Computed values

hybrid DFT (HSE06) run on Ca2TiRuO6 in P4/mmm (remark: doubtful) finished: largest single-site spin moment (m_max) = 1.126 Bohr magnetons
DFT-PBEsol run on pyrochlore Y2Mn2O7, -1% isotropic strain within the (110) plane finished: largest single-site spin moment (m_max) = 2.770 Bohr magnetons, E_strain = 2.977 meV atom⁻¹, average of the two in-plane principal stresses (tension taken as positive) = -4.116 GPa
DFT (r2SCAN) run on Na11Ag3Mn2O9 in P3 finished: largest single-site spin moment (m_max) = 4.360 Bohr magnetons
DFT (LDA) run on MnZnCl2Br2 in C2/m finished: largest single-site spin moment (m_max) = 4.397 Bohr magnetons
DFT-PBEsol run on ordered MnTe0.75Se0.25 in R-3m finished: largest single-site spin moment (m_max) = 3.937 Bohr magnetons
PBE+U run on CsCoAs3O9 in P1 finished: largest single-site spin moment (m_max) = 2.750 Bohr magnetons
DFT-PBEsol run on Mn2ZrTiO6 in R3, +1.2% biaxial strain in the (0001) plane (remark: not the ground state) finished: largest single-site spin moment (m_max) = 3.972 Bohr magnetons, E_strain = 2.936 meV atom⁻¹, average of the two in-plane principal stresses (tension taken as positive) = 3.532 GPa
LDA+U run on gadolinium oxide in P-4m2 finished: largest single-site spin moment (m_max) = 6.857 Bohr magnetons
PBE+U run on Sc2Mn3O8 in Cmce finished: largest single-site spin moment (m_max) = 3.830 Bohr magnetons
DFT (LDA) run on CdMnS2 in Cm, under uniaxial strain of -2.4% in the [010] direction finished: largest single-site spin moment (m_max) = 4.457 Bohr magnetons
HSE03 run on yttrium orthoferrite in Pm-3m finished: largest single-site spin moment (m_max) = 3.965 Bohr magnetons
HSEsol run on CaCoSi2O6 in C2/c, ferromagnetic order finished: largest single-site spin moment (m_max) = 2.733 Bohr magnetons; vs expt.: CaCoSi2O6 (C2/c): ordered moment 3.3 μB (for Co, neutron powder diffraction)
DFT-PBEsol run on wolframite nickel tungstate finished: largest single-site spin moment (m_max) = 1.531 Bohr magnetons; vs expt.: ordered moment 2.25 μB (for Ni, by neutron diffraction, on a single crystal)
WC run on copper(II) chloride, two-dimensional crystal, uniaxial strain εyy = +3%, y in-plane and ⊥ shortest lattice vector finished: largest single-site spin moment (m_max) = 0.057 Bohr magnetons
DFT (r2SCAN) run on Mg3FeSi2O8 in Pmc21, +1% biaxial strain in the (001) plane finished: largest single-site spin moment (m_max) = 3.660 Bohr magnetons, E_strain = 1.734 meV atom⁻¹, average of the two in-plane principal stresses (tension taken as positive) = 2.895 GPa
DFT-PBE run on Hf2FeCo3 in P6_3/mmc finished: largest single-site spin moment (m_max) = 1.910 Bohr magnetons
DFT (r2SCAN) run on Li2V3GaO8 in P2/c finished: largest single-site spin moment (m_max) = 1.640 Bohr magnetons
DFT-PBE run on Ca3Cr4Ga4 in I-43m finished: largest single-site spin moment (m_max) = 0.000 Bohr magnetons
DFT-PBE run on CaCrCl5 in C2/c, ferromagnetic order finished: largest single-site spin moment (m_max) = 3.065 Bohr magnetons
vdW-DF-C09 run on MnP-type iron monophosphide in Pnma, +2% isotropic strain within the (010) plane finished: largest single-site spin moment (m_max) = 0.586 Bohr magnetons; vs expt.: unstrained FeP (MnP-type orthorhombic, helimagnetic, Pnma): ordered moment 0.46 μB (for Fe, neutron diffraction)
DFT-PBE run on YCo6Ge6 in Cmcm finished: largest single-site spin moment (m_max) = 0.000 Bohr magnetons
DFT (r2SCAN) run on tetragonal europium titanate finished: largest single-site spin moment (m_max) = 6.407 Bohr magnetons
PBE+U run on CoVBiO6 in P4_2nm finished: largest single-site spin moment (m_max) = 3.090 Bohr magnetons
PBE+U run on Mn5FeO8 in Cm finished: largest single-site spin moment (m_max) = 4.570 Bohr magnetons
revPBE run on NiO in R-3m finished: largest single-site spin moment (m_max) = 1.359 Bohr magnetons; vs expt.: ordered moment 2 μB (rhombohedral, for Ni, neutron diffraction)
DFT (LDA) run on AgCrP2Se6, sheet, +3.6% uniaxial strain in its plane, at right angles to a shortest lattice vector finished: largest single-site spin moment (m_max) = 3.194 Bohr magnetons
DFT (r2SCAN) run on Cr5Ag7O12 in C2 finished: largest single-site spin moment (m_max) = 2.990 Bohr magnetons
hybrid DFT (HSE06) run on CuAlCr4S8 in F-43m finished: largest single-site spin moment (m_max) = 3.083 Bohr magnetons; vs expt.: ordered moment 2.2 μB (for Cr, 2 K, powder neutron diffraction)
DFT (r2SCAN) run on Co4BiB3O10 in Cm finished: largest single-site spin moment (m_max) = 2.700 Bohr magnetons
DFT (r2SCAN) run on BaVOF4 in Fdd2 finished: largest single-site spin moment (m_max) = 1.060 Bohr magnetons
rVV10 run on CuH4CoO4 in P-1 finished: largest single-site spin moment (m_max) = 2.550 Bohr magnetons
DFT-PBE run on LuCo6Sn6 in P6/mmm finished: largest single-site spin moment (m_max) = 0.000 Bohr magnetons